DFT results

According to PET-MAD-S 1.6 (machine-learned potential), Ti2WMoSi4 (Pm, No. 6) (remark: doubtful: it relaxed to a cell whose proportions differ from the given one's by over 8%) has a heat of formation of -0.5 eV per atom.
At the PBE level, Mg4HgTe5 (Imm2, No. 44) shows a heat of formation of -0.7 eV per atom.
According to PBEsol, CaGa2 (I4_1/amd, No. 141) has a heat of formation of -0.5 eV per atom. When CaGa2 (P63/mmc) is measured, the formation enthalpy is -116 kJ/mol (give or take 0.05, at 298 K, by liquid-gallium solution calorimetry).
According to PBEsol, In2GaAlSb4 (P3m1, No. 156) has a heat of formation of -0.1 eV per atom.
At the PBE level, Sc2InGaO6 (R3, No. 146) (R3 order with 62% unlike pairs) shows a heat of formation of -2.6 eV per atom.
According to PBEsol, YNbPt2 (Amm2) has a heat of formation of -0.7 eV per atom.
According to PBEsol, KLi2BN2 (I4/mmm) (remark: doubtful: it includes the strain energy of another functional's geometry) has a heat of formation of -0.8 eV per atom.
At the PBE+D3(BJ) level, ReMoSe4 (P-3m1, No. 164) shows a heat of formation of -0.4 eV per atom.
At the LDA level, CaAl2HfO6 (R32, No. 155) (remark: doubtful: it includes the strain energy of another functional's geometry) shows a heat of formation of -3.5 eV per atom.
According to PET-OMat-S (machine-learned potential), Mg2FeRhNi4C2 (I4/mmm, No. 139) has a heat of formation of -0.2 eV per atom.
According to SCAN, Pb2HfZrO6 (Fm-3m, No. 225) has a heat of formation of -2.8 eV per atom.
According to PET-OMAD-S+D3(BJ) (machine-learned potential), ScIn3Ga2N6 (Cm, No. 8) has a heat of formation of -0.5 eV per atom.